Simulation summary

CdMgZn2Se4 (P-42m) was studied in DFT (PBE), where its conduction-band effective mass equals 0.11 m0. Within DFT-LDA, Sr4Se3S (Pm-3m) is found to have a conduction-band effective mass of 0.36 m0. Hf4TiSnSiGeO16 (Pmmm) was studied in MACE-MPA-0 (machine-learned potential), where its GH equals 100.5 GPa, its isotropic Young's modulus in the Voigt–Reuss–Hill (VRH) scheme equals 258.1 GPa, its highest Γ-point phonon frequency of the simulation cell equals 791.4 1/cm, its Poisson's ratio (Voigt–Reuss–Hill average) equals 0.284, its longitudinal sound velocity vl (polycrystalline) equals 6.677 km/s and its polycrystalline shear wave velocity equals 3.665 km/s. Ag substituting for Cu in Al2Cu (P-3m1) (under +2% of biaxial strain in the (0001) plane ({111} on the underlying cubic axes), 1 in 9) was studied in DFT (PBEsol), where its substitution energy equals 0.18 eV. The (100) surface of GePb2 (I-4m2) (film 4.7 angstroms in thickness) was studied in PW91, where its N(E) within ~0.2 eV of EF equals 0.667 states/eV per atom. InGa5N6 (P31m) was studied in PET-MAD-S 1.6+D3(BJ) (machine-learned potential), where its volume per atom equals 11.9 Å^3/atom. AsI3 (R-3) was studied in PBE+D3(BJ), where its average ε∞ equals 8.670 and its static refractive index n(0) averaged over directions equals 2.944. When it is measured, the electronic permittivity is 3.9 (along c) and the refractive index is 2.23 (hexagonal, at 589 nm, along c, approximate). Within DFT (PBEsol), the (111) surface of fluorite-type CoSi2 (film 12.3 angstroms in thickness) is found to have a N(E) within ~0.2 eV of EF of 0.526 states/eV per atom. Ni2RhTe4 (C2/m) was studied in DFT (PBEsol), where its average distance from Rh to its 7 nearest neighbors equals 2.689 angstrom and its average distance from Ni to its 7 nearest neighbors equals 2.634 angstrom. The (100) surface of InGaPAs (Pmn21) (film 4.1 angstroms in thickness) was studied in HSE06@PBE, where its calculated bandgap equals 2.40 eV. Within DFT (PBEsol), the (11-20) surface of ScInAl2N4 (P3m1) (film 8.3 angstroms in thickness) is found to have a CBM depth below vacuum of 3.39 eV. A neutral Li interstitial in Na2HgO2 (I4/mmm) (25-atom cell, from the pure elements) was studied in DFT (PBEsol) (remark: doubtful: it includes the strain energy of another functional's geometry), where its formation energy equals -0.63 eV. Within DFT (PBEsol), a sheet of MoO3-II (P21/m) (1 layer) is found to have a conduction-band effective mass of 0.58 m0. Within DFT (PBEsol), HgCdTe2 (I-42d) (remark: doubtful: the k-mesh, or the interpolation on it, may be too coarse) is found to have a GH of 12.50 GPa, an isotropic Young's modulus in the Voigt–Reuss–Hill (VRH) scheme of 34.09 GPa, an elastic stiffness coefficient c11 of 51.27 GPa, an elastic stiffness coefficient c12 of 36.69 GPa, an elastic stiffness coefficient c13 of 36.77 GPa and an elastic stiffness coefficient c33 of 51.47 GPa. 4H-SnS2 (P63mc) was studied in LDA (VWN), where its calculated direct band gap equals 1.365 eV. Measurements on SnS2 (CdI2 type, P-3m1) find a smallest direct gap of 2.88 eV (single crystal, forbidden direct transitions, optical absorption). A neutral Cl interstitial in LaBi2O4Cl (P4/mmm) (32-atom cell) was studied in DFT (PBEsol) (remark: doubtful), where its cell spin magnetic moment equals 0.223 Bohr magnetons and its largest local magnetic moment (spin contribution) equals 0.033 Bohr magnetons.